Within r²SCAN, monoclinic GeNa2O4Zn (No. 7) is found to have a calculated bandgap of 3.3 eV.
MnP-type tungsten monophosphide was studied in r²SCAN, where its ΔEf equals -0.4 eV per atom.
Within r²SCAN, orthorhombic strontium tetraborate (No. 31) is found to have a V/N of 8 A^3/atom. In experiments on it, the volume is 8.37 Å³/atom (diffraction).
rhombohedral Ac2SbTe (No. 166) was studied in r²SCAN, where its ΔEf equals -1.7 eV per atom.
trigonal sodium platinum carbide Na2PtC2 (No. 164) was studied in r2SCAN+rVV10, where its static dielectric constant κ equals 13.
tetragonal tantalum rhenium silicide TaReSi3 (No. 129) was studied in r²SCAN, where its ρ_calc equals 10.77 g cm⁻³, its cohesive energy per atom equals 6.16 eV per atom and its total DOS at the Fermi energy equals 0.283 per eV per atom.
tetragonal scandium monosilicide (No. 141) was studied in r²SCAN, where its V/N equals 18 A^3/atom.
Within r2SCAN+rVV10, orthorhombic copper actinium oxide CuAcO2 (No. 62) is found to have a ΔEf of -2.5 eV per atom.
Within Quantum ESPRESSO (PBE, equivalent core), H2N–Si(O)(O)–Si–PH2 dimers at −0.5% strain is found to have a ΔEB(Si 2p) of the left atom of 2.70 eV and a ΔEB(Si 2p) of the right atom of 0.44 eV.
Within r²SCAN, orthorhombic CsCaI3 (Pnma) is found to have a ρ_calc of 3.98 g cm⁻³, an energy relative to competing phases of 9 meV per atom and a cohesive energy per atom of 3.16 eV per atom. In experiments on it, the density is 4.1 g/cm³ (single crystal).
Within r2SCAN+rVV10, orthorhombic GeIrS (1 1 0) (No. 29) is found to have a specific surface energy of 1.1 J/m^2.
Within r²SCAN, hexagonal Sr-Ga-Al compound Sr2Ga3Al (10-12) (No. 187) is found to have a specific surface energy of 0.8 J/m^2.
monoclinic zirconium(IV) fluoride (No. 14) was studied in r²SCAN, where its V/N equals 12 A^3/atom. In experiments on ZrF4 (P42/m), the volume is 12.04 Å³/atom (293 K, diffraction).
monoclinic cadmium iodide CdI (No. 12) was studied in DD-r2SCANH with spin-orbit coupling, where its calculated bandgap equals 3.3 eV.
La2Ti2O7 (Fd-3m) was studied in LDA, where its calculated smallest valence-to-conduction band separation at the same k-point equals 2.92 eV. As measured, La2Ti2O7 (P21) has an optical gap of 4.0 eV.
orthorhombic Al2Cu2S3Se (No. 35) was studied in HSE06+D3, where its magnetic moment equals 0.0 μB per atom.
orthorhombic yttrium indium fluoride YInF6 (No. 31) was studied in r2SCAN+rVV10, where its magnetic moment equals 0.0 μB per atom.
tetragonal lanthanum silver silicide LaAg2Si2 (No. 139) was studied in GGA-PBE, where its ρ_calc equals 6.84 g cm⁻³, its energy relative to competing phases equals -32 meV per atom, its cohesive energy per atom equals 4.16 eV per atom and its total DOS at the Fermi energy equals 0.27 per eV per atom.
Within r²SCAN, RhBi2 (P21/c) is found to have a ρ_calc of 11.63 g cm⁻³, an energy relative to competing phases of -39 meV per atom, a cohesive energy per atom of 3.56 eV per atom and a total DOS at the Fermi energy of 0.17 per eV per atom. Experimentally, it has a density of 11.86 g/cm³ (arsenopyrite, 298 K).
LiBa2NpO6 (Fm-3m) was studied in r2SCAN+rVV10, where its V/N equals 14 A^3/atom.
hexagonal thallium(I) orthoborate (No. 176) was studied in HSE, where its calculated bandgap equals 2.1 eV.
tetragonal holmium nickel copper silicide HoNiCuSi2 (No. 129) was studied in r²SCAN (remark: 4f levels left out), where its calculated bandgap equals 0.0 eV.
Within our DFT code (PBEsol), Si: the Si(001) surface with 2 F and 1 Si added, structure 9c8159 is found to have an energy difference ΔE with respect to the starting configuration of 0.26 eV.
tetragonal calcium nickel silicide CaNi2Si2 (1 0 1) (No. 139) (no spin) was studied in r²SCAN, where its vacuum work function equals 2.7 eV.